| crystal | space group | system | theory | remark | volume [Å³/atom] | expt. |
|---|---|---|---|---|---|---|
| Be3MgS2Te2 | R3m | - | vdW-DF-cx | - | 20.5 | - |
| Ca2LiGe | F-43m | - | DFT (PBE) | - | 24.4 | - |
| InGaPAs | C2 | C2-type ordering | MACE-MPA-0 (machine-learned potential) | - | 25.1 | - |
| Ga6AlN7 | C2/m | +0.5% biaxial strain in the (100) plane | SevenNet-l3i5 (machine-learned potential) | - | 9.6 | - |
| β-brass (CuZn) | - | - | DFT (PBE) | - | 13.0 | volume 12.77 Å³/atom (diffraction) |
| Zn2GeSiN4 | Pc | +1.2% uniaxial strain along [001] | PET-MAD-S 1.6 (machine-learned potential) | - | 10.9 | - |
| Pb2SnTiO6 | P4mm | (001)-plane biaxial strain: -1.5% | DFT (PBE) | - | 14.3 | - |
| SrCaRu2O6 | I-42m | -1.5% strain applied along the [100] axis | SevenNet-l3i5 (machine-learned potential) | - | 12.1 | - |
| MgZnNI | R3m | at 12 gigapascals | PBE+D3 | - | 15.0 | - |
| NiZnO2 | P-4m2 | - | MACE-MPA-0 (machine-learned potential) | not the ground state; doubtful: it relaxed to a cell whose proportions differ from the given one's by over 8% | 12.2 | - |
| ScLaBiFeO6 | R3 | -1.5% strain applied along the [0001] axis | SevenNet-l3i5 (machine-learned potential) | not the ground state | 13.2 | - |
| ordered Ge0.25Si0.75O2 | Pmmm | - | PET-OMAD-S (machine-learned potential) | - | 8.2 | - |
| Ca2TiSnO6 | P4/mmm | - | DFT-LDA | - | 11.9 | - |
| LaCu3Pt2 | P6/mmm | +1.6% strain applied along the [1-100] axis | DFT (PBEsol) | - | 16.5 | - |
| Hf4CN3 | Pm-3m | at 7.5 GPa | RPBE | - | 11.7 | - |
| Pb2TaTiO6 | Fm-3m | - | MACE-MPA-0 (machine-learned potential) | - | 13.3 | - |
| Pb2ZrSnO6 | Cm | - | MACE-MPA-0 (machine-learned potential) | - | 14.8 | - |
| Cd3TeS2 | Cmc21 | +3.6% strain applied along the [100] axis | r2SCAN meta-GGA | - | 28.6 | - |
| CoNiGe2 | Pmc21 | +1% strain applied along the [010] axis | DFT-LDA | - | 12.6 | - |
| Zr2Si2SO7 | Cm | - | r2SCAN meta-GGA | - | 12.4 | - |
| Zr3Al3C5 | P63/mmc | -1.5% strain applied along the [1-100] axis | PET-OMat-S (machine-learned potential) | - | 12.2 | - |
| ZnSc2O4 spinel | - | - | r2SCAN meta-GGA | - | 11.9 | - |
| BaCaHf2O6 | I4mm | - | DFT-LDA | - | 13.7 | - |
| ZrSiC2 | P3m1 | - | PET-OMat-S (machine-learned potential) | - | 13.5 | - |